Computed values

W3MnSe8 (#166) | PBEsol+DMFT | maximum dynamically screened moment of a d shell in the paramagnetic state 3.129 μ_B | largest instantaneous d-shell moment m_inst 3.405 μ_B
Zr2CoNi3Ge3 (Amm2), +1% biaxial strain in the (001) plane | r2SCAN | electronic DOS in a window of about ±0.2 eV centered on the Fermi energy 0.650 states/eV per atom | E_strain 3.040 meV atom⁻¹ | average in-plane stress (σxx + σyy)/2 (tensile > 0) 3.311 GPa
KTlI2 (#166), at 6 GPa | r2SCAN | calculated minimum direct energy gap 3.333 eV
HfPtNi2Al4 (#160) | r2SCAN | electronic DOS in a window of about ±0.2 eV centered on the Fermi energy 0.482 states/eV per atom
GaAlN2 (Cm), +1.5% biaxial strain in the (100) plane | PBEsol | harmonic average of the effective mass of holes over crystal directions 0.528 m_e | E_strain 6.420 meV atom⁻¹ | average in-plane stress (σxx + σyy)/2 (tensile > 0) 6.236 GPa
SrYFe2O5 (#123) | PBEsol (remark: without LO-TO splitting) | ω_max(Γ) 607 cm⁻¹
SrSnS2 (#166) | PBEsol (remark: without LO-TO splitting) | ω_max(Γ) 240 cm⁻¹
Co4Pd3Ni (#71) | EAM (force field) (remark: without LO-TO splitting) | ω_max(Γ) 266 cm⁻¹
IrGa (#194) | PBEsol | average volume per atom 15.8 Å³ per atom [expt.: IrGa (Pm-3m): volume 13.55 Å³/atom (diffraction)]
K2Li2HfS4 (#12), on the lattice of K2Li2HfSe4 | PBEsol | Hill-averaged shear modulus GH 14.86 GPa | Young's modulus (Voigt–Reuss–Hill average) 35.80 GPa | Poisson's ratio (Hill) 0.204 | vL (polycrystal) 3.575 km/s | transverse elastic wave velocity in the polycrystal 2.179 km/s
Pt3TaTeSe7 (#6) | HSE06+D3(BJ) | ΔHf -0.50 eV per atom
Zr3As4 (I-43d) | rSCAN | electronic DOS in a window of about ±0.4 eV centered on the Fermi energy 0.216 states/eV per atom
Hf8Co (#139) | PBEsol | average volume per atom 19.8 Å³ per atom
In5AlP5As (#156) | r2SCAN | ΔHf -0.41 eV per atom
PtFeCo6 (#65) | HSE06 (remark: doubtful) | ΔHf -0.28 eV per atom
Ti4GaC2Se (#187) | PBEsol | ΔHf -1.00 eV per atom
K5PdAgO2 (P4/mmm), +1% uniaxial strain along [001] | HSE06 | calculated energy band gap 0.99 eV
InGa6N4As3 (#160), +1% biaxial strain in the (0001) plane | HSE12s | calculated energy band gap 0.00 eV
MnPSe4 (#12) | r2SCAN+rVV10 | average volume per atom 21.3 Å³ per atom
Mn8Co10NiPd (#139) | PBEsol+DMFT | maximum dynamically screened moment of a d shell in the paramagnetic state 3.101 μ_B | largest instantaneous d-shell moment m_inst 3.367 μ_B
SrPb4Se4S (#71) | PBEsol | average volume per atom 28.1 Å³ per atom
Cs2GaH4F (P4/mmm) | SevenNet-0 (machine-learned potential) | K0 16 GPa
LaBiO4 (#15), -1% uniaxial strain along [010] | PBEsol | average volume per atom 14.6 Å³ per atom
CuInSn (#216) | r2SCAN | electronic DOS in a window of about ±0.2 eV centered on the Fermi energy 0.342 states/eV per atom | ⟨vF⟩ 11.85 10⁵ m/s | Hill-averaged shear modulus GH 26.93 GPa | Young's modulus (Voigt–Reuss–Hill average) 72.00 GPa | C11 114.0 GPa | C12 53.09 GPa
CrFeRhGe (#216) | r2SCAN | electronic DOS in a window of about ±0.2 eV centered on the Fermi energy 0.698 states/eV per atom | ⟨vF⟩ 1.935 10⁵ m/s | spin polarisation near the Fermi level 82.70 % | maximum local spin moment 2.296 μ_B
PbSnZnTe3 (#107) | MS-PBEl | electronic DOS in a window of about ±0.2 eV centered on the Fermi energy 0.163 states/eV per atom
Te (#152), -1.2% uniaxial strain along [0001] | TPSSh | E_strain 0.534 meV atom⁻¹ | uniaxial stress σ (positive in tension) -0.423 GPa
CH3BCl5NSi (#11) | rVV10 (remark: doubtful) | harmonic average of the effective mass of holes over crystal directions 2.767 m_e
Co3Mo2Al (#123), on the lattice of Ti3Mo2Al | rSCAN | electronic DOS in a window of about ±0.2 eV centered on the Fermi energy 0.530 states/eV per atom | spin polarisation near the Fermi level 44.56 % | maximum local spin moment 1.901 μ_B
SO3 (P-421c), at 4 GPa | r2SCAN+D3(BJ) | calculated minimum direct energy gap 6.332 eV
C8H12N4 (#2), +2.4% uniaxial strain along [001] | HSE06+D3 | a 5.294 Å | b-axis lattice constant 6.055 Å | unit-cell parameter c 7.674 Å | mass density 1.192 g/cm³ | mean nearest-neighbor separation 1.143 Å | shortest C nearest-neighbour distance 1.088 Å [expt.: C8H12N4 (P-1): a = 5.422, b = 6.157, c = 7.628 Å (183 K, X-ray diffraction, on the paper's own axes)]
HfSe2I2 (#2) | r2SCAN+D3(BJ) | calculated energy band gap 1.51 eV